DFT results

Within PBEsol, AlN (ε = -2.4% along [11-20], all other strain components zero) (remark: without LO-TO splitting) is found to have a highest zone-center phonon frequency of 733 cm-1. In the lab, AlN (F-43m) shows a highest zone-centre phonon of 646 cm⁻¹ (film, infrared spectroscopic ellipsometry).
GdNaO2 (I4_1/amd) (+3% biaxial strain in (001), no Poisson relaxation) was studied in PBE (remark: without LO-TO splitting), where its highest zone-center phonon frequency equals 393 cm-1.
Sc5C3N (P6_3mc) was studied in PET-OMat-S (machine-learned potential) (remark: without LO-TO splitting), where its highest zone-center phonon frequency equals 619 cm-1.
Within PET-MAD-S 1.6 (machine-learned potential), 9R Li ([0001] axis strained uniaxially by -1%) (remark: without LO-TO splitting) is found to have a highest zone-center phonon frequency of 272 cm-1.
Within MACE-MPA-0+D3(BJ) (machine-learned potential), SnTiMg4O8 (P2/m) (remark: without LO-TO splitting) is found to have a highest zone-center phonon frequency of 701 cm-1.
Within PBE, cubic HfSrO3 (remark: without LO-TO splitting) is found to have a highest zone-center phonon frequency of 567 cm-1.
Within optB88-vdW, WMoTe4 (P-6m2) (remark: without LO-TO splitting) is found to have a highest zone-center phonon frequency of 272 cm-1.
Within PET-MAD-S 1.6 (machine-learned potential), BAlNSb (Pmm2) (remark: without LO-TO splitting) is found to have a highest zone-center phonon frequency of 846 cm-1.
Within PBE, MgGeN2 (R3m) (remark: without LO-TO splitting) is found to have a highest zone-center phonon frequency of 794 cm-1.
Within r²SCAN, YAl2N3 (Immm) (remark: without LO-TO splitting) is found to have a highest zone-center phonon frequency of 671 cm-1.
Within PBEsol, ScLiS2 (R-3m) (-3% biaxial strain in (0001), no Poisson relaxation) (remark: without LO-TO splitting) is found to have a highest zone-center phonon frequency of 388 cm-1.
Within PBEsol, TiPbO3 (Amm2) (lattice fixed to that of BaTiO3) (remark: without LO-TO splitting) is found to have a highest zone-center phonon frequency of 569 cm-1. As measured, unstrained TiPbO3 (tetragonal, P4mm) has a highest zone-centre phonon of 794 cm⁻¹ (single crystal, A1(LO3) mode, Raman).
Within MACE-MPA-0 (machine-learned potential), Sn3S2Se (P-3m1) (on the lattice of Pb3S2Se) (remark: without LO-TO splitting) is found to have a highest zone-center phonon frequency of 222 cm-1.
Pt3MgCaO8 (R3m) was studied in MACE-MPA-0 (machine-learned potential) (remark: without LO-TO splitting), where its highest zone-center phonon frequency equals 589 cm-1.
Within PBE, YPO4 (I4_1/amd) (lattice fixed to that of YAsO4) (remark: without LO-TO splitting) is found to have a highest zone-center phonon frequency of 934 cm-1. As measured, unstrained YPO4 (I41/amd) has a highest zone-centre phonon of 1058 cm⁻¹ (Raman).
Ru3Co5 (Pmm2) was studied in MACE-MPA-0 (machine-learned potential) (remark: without LO-TO splitting), where its highest zone-center phonon frequency equals 211 cm-1.